Calculated properties

1. ReMnGe2 [C2/m, no. 12]: r²SCAN volume 15.5 Å³ per atom
2. Na3Zr2ClO6 [Cm, no. 8]: r²SCAN volume 14.6 Å³ per atom
3. TiCu3P2 [P21/m, no. 11]: r²SCAN+rVV10 volume 13.2 Å³ per atom
4. Li3WO5H [P-1, no. 2]: r²SCAN volume 8.6 Å³ per atom
5. FeF3 [Fd-3m, no. 227]: r²SCAN+U volume 17.4 Å³ per atom [expt.: volume 17.20 Å³/atom (diffraction)]
6. layered Cs3Sb2I9: HSEsol volume 44.9 Å³ per atom [expt.: volume 45.73 Å³/atom (diffraction)]
7. SiP2N4S [Cc, no. 9]: r²SCAN+rVV10 volume 12.3 Å³ per atom
8. V2O5 [P21/m]: r²SCAN+U+rVV10 volume 12.2 Å³ per atom [expt.: V2O5 (Pmmn): volume 12.65 Å³/atom (diffraction)]